AuCdLa in No. 189; r²SCAN; volume per atom: 25.2 Å³ per atom [lab value: volume = 24.74 Å³/atom (diffraction)]
BaGe2O5 in Cmce; HSE (remark: without LO-TO splitting); maximum zone-center phonon frequency (no LO-TO splitting): 907 cm⁻¹
neodymium hafnate in No. 227, temperature: 300, mass of: Nd, mass: 40.0; Boltzmann equation in the hybrid HSE06, with Nd's mass set to 40; HSE06-BTE average phonon linewidth normalized by frequency at room temperature with mass substitution on one element: 11.64 %
Ba4Se3S in I4/mmm; G0W0 with spin-orbit coupling; calculated bandgap energy: 3.51 eV
Tl3NbSe4 in I-43m; Pollmann-Büttner model on r2SCAN+rVV10, with the ions' screening; binding energy of the direct exciton including lattice screening: 0.0546 eV; radius of the direct exciton with lattice screening: 9.6 Å
RaVS3 in Cmc21, (010) surface; r²SCAN; surface energy per unit area: 0.37 J m⁻²
Ca2MnO6Ti in No. 14; HSE (remark: without scattering by spins); a-axis lattice thermal conductivity at room temperature (BTE, HSE06): 6.41 W/(m·K); phononic thermal conductivity κ_ph parallel to the crystallographic b axis at room temperature from the BTE at the HSE06 level: 6.26 W/(m·K); BTE-predicted c-direction phonon thermal conductivity κ_ph at room temperature in HSE06: 6.62 W/(m·K); mean phonon thermal conductivity κ_ph at room temperature for isotopically pure material (Boltzmann transport, HSE06): 6.53 W/(m·K); largest eigenvalue of the κ_l tensor at room temperature (HSE06 + BTE): 6.84 W/(m·K)
Co10Ge3O16 in No. 166; r2SCAN+U+rVV10; max. atomic moment: 2.62 μB; magnetic polarization J: 0.47 T; energy change from FM to the most stable non-FM ordering: -38 meV per magnetic atom